Cd2GeSiN4 (I-42m), -1.5% biaxial strain in the (001) plane
functional: mBJ
effective mass of electrons: 0.24 m_0

Sr2Pd2Al (Fdd2)
functional: DFT (PBEsol)
unit-cell parameter a: 10.24 angstrom
cell parameter along the b axis: 15.63 angstrom
c-axis lattice parameter: 5.984 angstrom
density: 5.759 g/cm^3
mean distance to the closest neighbouring atom: 2.772 angstrom
experimental value: a = 10.415, b = 15.582, c = 6.044 Å (293 K, diffraction, on the paper's own axes)

GeCSi6 (Cmm2)
functional: rev-vdW-DF2
density of states within about 0.2 eV of the Fermi energy: 0.051 states/eV per atom

RhGe2 (Fm-3m)
functional: DFT (PBEsol)
density of states within about 0.2 eV of the Fermi energy: 0.407 states/eV per atom
avg. Fermi velocity vF: 7.414 10⁵ m/s
isotropic shear modulus μ (Hill approximation): 19.62 GPa
aggregate Young's modulus Y (VRH): 56.26 GPa
C11: 164.5 GPa
C12: 130.7 GPa

Mg4NiO5 (C2/m), spins up-up-down
functional: PBEsol+SOC
magnetic moment: 0.07 μB per atom

SrNbNO2 (P4mm)
functional: MS2
ΔE relative to Ima2: 31.91 meV atom⁻¹

GeBiSbTe4, isolated sheet, +1.2% biaxial strain in its plane
functional: DFT (PBEsol)
remark: doubtful: the gap is so narrow that the bands may be inverted
hole conductivity effective mass (directional harmonic mean): 0.355 m_0

cubic yttrium(III) oxide
functional: r2SCAN meta-GGA
theoretical direct band gap: 4.697 eV
experimental value: band gap 5.5 eV

PN2Cl5 (P1)
functional: r2SCAN+D3(BJ)
atomic volume: 26.0 Å3/atom

MoSi4C5 (R3m)
functional: DFT (PBEsol)
atomic volume: 10.8 Å3/atom

MoCd12 (Im-3)
functional: MACE-MPA-0 (machine-learned potential)
isotropic shear modulus μ (Hill approximation): 12.23 GPa
aggregate Young's modulus Y (VRH): 34.01 GPa
C11: 66.85 GPa
C12: 43.85 GPa
C44: 12.75 GPa
VRH Poisson's ratio: 0.390

hexagonal Mn3Sn (P6_3/mmc)
functional: HSE06 hybrid DFT
magnetic moment: 3.07 μB per atom

HfPd8 (I4/mmm), +2% uniaxial strain along [001]
functional: PET-OMat-S (machine-learned potential)
atomic volume: 15.7 Å3/atom

Co3PtNi4 (P4/mmm)
functional: r2SCAN meta-GGA
density: 11.09 g/cm^3
mean distance to the closest neighbouring atom: 2.476 angstrom
unit-cell parameter a: 2.530 angstrom
c-axis lattice parameter: 14.20 angstrom
average distance from the Pt site to its 12 nearest neighbors: 2.613 angstrom

Na2AgTlF6 (R3), at 7.5 GPa
functional: r2SCAN meta-GGA
atomic volume: 12.8 Å3/atom

L12 Pd3Sn, -3% biaxial strain in the (111) plane
functional: PET-OMAD-S (machine-learned potential)
atomic volume: 15.1 Å3/atom
experimental value: unstrained Pd3Sn (Pm-3m): volume 15.61 Å³/atom (diffraction)